DFT results

Within r²SCAN+D3(BJ)-ATM, 211 MAX phase vanadium aluminum carbide (-1.5% (10-10) biaxial strain, out-of-plane dimension fixed) is found to have a mean density of states in a window of roughly ±0.2 eV centred on E<sub>F</sub> of 0.510 states/eV per atom, a strain energy per atom of 7.812 meV atom⁻¹ and a mean in-plane stress (negative in compression) of -7.562 GPa.

Within DFT-PBEsol, monoclinic V<sub>4</sub>CN (space group C2/m, no. 12) (using the Ta<sub>4</sub>CN cell parameters) is found to have a λ<sub>ep</sub> of 1.675 and an electronic mean free path at T = 300 K of 2.192 nm.

Within DFT (r2SCAN), monoclinic Ti<sub>2</sub>LaKO<sub>6</sub> (space group C2/m, no. 12) (+1% strain applied along the [010] axis) is found to have a lowest zone-center optical phonon frequency (negative if imaginary) of 30.84 cm⁻¹, a mean high-frequency relative permittivity of 3.483 and an orientationally averaged refractive index in the long-wavelength limit of 1.866.

Within hybrid DFT (HSE06), rhombohedral KCsS (space group R-3m, no. 166) is found to have a calculated minimum direct band gap of 3.251 eV and a m<sub>h</sub>* (harmonic average over directions) of 3.219 m_0.

Within r²SCAN+rVV10, rhombohedral WTe<sub>3</sub>Se<sub>8</sub> (space group R-3m, no. 166) (under 2 GPa) is found to have a mean density of states in a window of roughly ±0.4 eV centred on E<sub>F</sub> of 0.359 states/eV per atom.

monoclinic IrW<sub>7</sub> (space group C2/m, no. 12) was studied in r²SCAN+SOC, where its formation energy equals 0.08 eV/atom.

Within r²SCAN+SOC, orthorhombic Mn<sub>6</sub>V<sub>3</sub>NbTa<sub>2</sub> (space group Cmmm, no. 65) (+3% (010) biaxial strain, out-of-plane dimension fixed) is found to have a mean density of states in a window of roughly ±0.4 eV centred on E<sub>F</sub> of 0.383 states/eV per atom.

zinc-blende GaN (space group F-43m) (at 12 GPa) was studied in HSEsol, where its volume equals 10.6 Å^3/atom. Measurements on GaN (P63mc) at ambient pressure find a volume of 11.52 Å³/atom (diffraction).

monoclinic AgNi<sub>4</sub>Sb (space group C2/m, no. 12) was studied in DFT (LDA), where its formation energy equals 0.09 eV/atom.

trigonal Mo<sub>2</sub>WSe<sub>2</sub>Te<sub>4</sub> (space group P3m1, no. 156) (under biaxial strain of +2% in the (0001) plane) was studied in HISS, where its calculated bandgap equals 0.60 eV.

Within GW (G0W0 from PBE), rhombohedral TlLi<sub>2</sub>AsI<sub>6</sub> (space group R-3, no. 148) (+1% strain applied along the [0001] axis) is found to have a calculated minimum direct band gap of 3.006 eV.

wolframite-type indium tantalate (under biaxial strain of -0.5% in the (001) plane) was studied in hybrid DFT (HSE06), where its calculated bandgap equals 5.37 eV.

cubic TiS2 (space group Fd-3m) (+4.5% shear strain between [110] and [001]) was studied in DFT-PBEsol, where its lowest zone-center optical phonon frequency (negative if imaginary) equals 59.95 cm⁻¹.

orthorhombic V<sub>2</sub>NbTa<sub>2</sub> (space group Amm2, no. 38) was studied in PET-MAD-S 1.6 (machine-learned potential), where its formation energy equals 0.00 eV/atom.

Zr2GeSiO8 (space group I-4) was studied in DFT-PBEsol, where its lowest zone-center optical phonon frequency (negative if imaginary) equals 157.7 cm⁻¹, its average lattice thermal conductivity at 300 K equals 10.64 W/(m K), its phonon thermal conductivity κ<sub>ph</sub> in the plane normal to c at 300 K equals 11.87 W/(m K), its lattice thermal conductivity in the c direction at 300 K equals 8.186 W/(m K) and its direction-averaged lattice contribution to the thermal conductivity at 300 K with every element isotopically pure equals 10.79 W/(m K).

Within DFT (r2SCAN), tetragonal AlZn<sub>3</sub> (space group I4/mmm, no. 139) is found to have a mean density of states in a window of roughly ±0.2 eV centred on E<sub>F</sub> of 0.290 states/eV per atom, a Fermi velocity averaged over the Fermi surface of 14.47 10⁵ m/s, a polarization-averaged intraband plasma energy of 11.66 eV, a basal-plane Drude plasma energy ħω_p of 11.86 eV, a free-carrier plasma energy in the c direction of 11.24 eV and a (ρλ)_avg over directions of 5.994 10⁻¹⁶ Ω m².

Within DFT-PBEsol, hexagonal MgLiP (space group P6<sub>3</sub>mc, no. 186) is found to have a lowest zone-center optical phonon frequency (negative if imaginary) of 127.8 cm⁻¹, an average lattice thermal conductivity at 300 K of 6.201 W/(m K), a phonon thermal conductivity κ<sub>ph</sub> in the plane normal to c at 300 K of 6.175 W/(m K), a lattice thermal conductivity in the c direction at 300 K of 6.253 W/(m K) and a direction-averaged lattice contribution to the thermal conductivity at 300 K with every element isotopically pure of 6.271 W/(m K).

Within DFT-PBEsol, cubic Al<sub>2</sub>Ti<sub>6</sub>C (space group Fm-3m, no. 225) is found to have a mean density of states in a window of roughly ±0.2 eV centred on E<sub>F</sub> of 1.256 states/eV per atom, a spin polarisation in the vicinity of the Fermi level of -29.74 %, a G<sub>H</sub> of 38.24 GPa, a polycrystalline Young's modulus (Hill) of 104.8 GPa, a single-crystal elastic constant C11 of 153.3 GPa and a single-crystal elastic constant C12 of 125.8 GPa.

Within DFT-PBEsol, rhombohedral Sc<sub>2</sub>CdO (space group R3m, no. 160) (using the MgSc<sub>2</sub>O cell parameters) is found to have a ρλ figure of merit for basal-plane transport of 13.97 10⁻¹⁶ Ω m² and a ρ × λ parallel to the c axis of 37.24 10⁻¹⁶ Ω m².

trigonal CsGeSbBr<sub>6</sub> (space group P312, no. 149) was studied in DFT-PBEsol, where its effective mass of electrons equals 0.63 m_0.

Within DFT (r2SCAN), orthorhombic Sn<sub>3</sub>Ir<sub>3</sub>Ru<sub>3</sub>InMg<sub>2</sub> (space group Imm2, no. 44) is found to have a volume of 15.9 Å^3/atom.

hexagonal AlNb<sub>2</sub> (space group P6<sub>3</sub>/mmc, no. 194) was studied in hybrid DFT (HSE06), where its mean density of states in a window of roughly ±0.2 eV centred on E<sub>F</sub> equals 0.539 states/eV per atom.

monoclinic ordered Ga<sub>0.25</sub>Al<sub>0.75</sub>Sb (space group Cm, no. 8) was studied in DFT (r2SCAN), where its polycrystalline shear wave velocity equals 2.670 km s⁻¹ and its θ<sub>D</sub>^el equals 286.2 K.

cubic ordered Sc<sub>0.75</sub>In<sub>0.25</sub>N (space group P-43m, no. 215) was studied in SCAN+rVV10, where its volume equals 14.7 Å^3/atom.

tetragonal Ag<sub>5</sub>NaPo<sub>2</sub>F<sub>2</sub> (space group I4/mmm, no. 139) was studied in PBEsol+SOC, where its mean density of states in a window of roughly ±0.4 eV centred on E<sub>F</sub> equals 0.193 states/eV per atom.

Within DFT-PBEsol, cubic NiSc (space group Pm-3m, no. 221) is found to have a mean density of states in a window of roughly ±0.2 eV centred on E<sub>F</sub> of 0.640 states/eV per atom, a Fermi velocity averaged over the Fermi surface of 6.203 10⁵ m/s, a polarization-averaged intraband plasma energy of 6.462 eV and a (ρλ)_avg over directions of 7.131 10⁻¹⁶ Ω m².

Within DFT (LDA), MgGa2Se4 (space group I-4) is found to have a volume of 24.2 Å^3/atom.

orthorhombic ordered Ge<sub>0.5</sub>Si<sub>0.5</sub>O<sub>2</sub> (space group Pmmm, no. 47) was studied in DFT (r2SCAN), where its calculated bandgap equals 3.95 eV.

indium antimonide (+3.6% strain applied along the [110] axis) was studied in DFT (r2SCAN), where its volume equals 35.8 Å^3/atom. Experiment gives unstrained InSb (F-43m) a volume of 34.12 Å³/atom (diffraction).

Within DFT-PBEsol, rhombohedral barium hexafluoroiridate(IV) (space group R-3m, no. 166) is found to have a mean density of states in a window of roughly ±0.2 eV centred on E<sub>F</sub> of 0.930 states/eV per atom, a spin polarisation in the vicinity of the Fermi level of -97.99 %, a G<sub>H</sub> of 19.10 GPa, a polycrystalline Young's modulus (Hill) of 51.39 GPa, a single-crystal elastic constant C11 of 80.24 GPa and a single-crystal elastic constant C12 of 42.88 GPa.

Within rVV10, trigonal Rh<sub>3</sub>P<sub>3</sub>ICl<sub>5</sub> (space group P31m, no. 157) is found to have a frequency of the highest optical mode at Γ in the computed cell of 557.9 cm⁻¹ and a ΔH<sub>mix</sub> relative to RhPCl<sub>2</sub> (P3m1) and RhPI<sub>2</sub> (P3m1) of 4.752 meV atom⁻¹.

Within DFT (r2SCAN), orthorhombic ordered MgS<sub>0.2</sub>Se<sub>0.8</sub> (space group Immm, no. 71) (under 4 GPa) is found to have a length of lattice vector a of 3.759 angstrom, a lattice parameter b of 5.320 angstrom, a lattice parameter c of 18.81 angstrom, a crystal density of 4.145 g/cm^3, an average nearest-neighbor distance of 2.635 angstrom and a d<sub>min</sub>(S–first shell) of 2.587 angstrom.